Computed values

We ran DFT-LDA on BaGeCO (P3m1) and found that its computed band gap is 0.67 eV.
We ran rev-vdW-DF2 on MgTiInC (P-6m2) (same cell size and shape as MgZrInC) and found that its computed band gap is 0.00 eV.
When cubic SrTiO3 (Pm-3m) (at 3 GPa) is calculated with WC, the computed band gap is 1.75 eV. Experiment gives SrTiO3 (cubic perovskite, Pm-3m) at ambient pressure a band gap of 3.2 eV.
We ran PBE0 on ScAl3N4 (P3m1) and found that its computed band gap is 5.09 eV.
When InGaSeTe (C2) is calculated with HSE06@PBE, the computed band gap is 0.90 eV.
When Ta5NbN6 (Cm) (-2% uniaxial strain along [010]) is calculated with GGA-PBE, the computed band gap is 0.00 eV.
We ran GGA-PBE on α-GaPO4 (P3121) (-0.5% uniaxial strain along [11-20]) and found that its computed band gap is 4.41 eV. Experimentally, unstrained GaPO4 (P3121) has a band gap of 7.1 eV.
When HfSn2GeO8 (Pm) (same cell size and shape as HfTi2GeO8) is calculated with GGA-PBEsol, the computed band gap is 2.07 eV.